BEEF-vdW gives Ba3PtO4 (space group I4/mmm) (remark: without LO-TO splitting) a maximum zone-center phonon frequency (no LO-TO splitting) of 581 cm^-1.
PET-OMat-S (machine-learned potential) gives B₅P₃AsSb (space group R3m) (remark: without LO-TO splitting) a maximum zone-center phonon frequency (no LO-TO splitting) of 779 cm^-1.
PBEsol gives Ti6CN5 (space group P-3m1) (remark: without LO-TO splitting) a maximum zone-center phonon frequency (no LO-TO splitting) of 681 cm^-1.
PBEsol gives FrBe₂BO₃F₂ (space group R32) (biaxially strained by +2% in the (0001) plane) (remark: without LO-TO splitting) a maximum zone-center phonon frequency (no LO-TO splitting) of 1235 cm^-1.
PBEsol gives KMgCuS₂ (space group P2/c) (applied [001]–[010] shear of +4.5%) (remark: without LO-TO splitting) a maximum zone-center phonon frequency (no LO-TO splitting) of 420 cm^-1.
Measurements on GaTe (P63/mmc) find a highest zone-centre phonon of 287.3 cm⁻¹ (film, 9 nm, Raman). rVV10 gives hexagonal gallium telluride (remark: without LO-TO splitting) a maximum zone-center phonon frequency (no LO-TO splitting) of 265 cm^-1.
vdW-DF-C09 predicts that NiSnF₆ (space group R-3) (remark: doubtful: it relaxed to a cell whose proportions differ from the given one's by over 8%; without LO-TO splitting) has a maximum zone-center phonon frequency (no LO-TO splitting) of 535 cm^-1.
r2SCAN predicts that Ba4B2O6BrCl (space group P3m1) (remark: without LO-TO splitting) has a maximum zone-center phonon frequency (no LO-TO splitting) of 1213 cm^-1.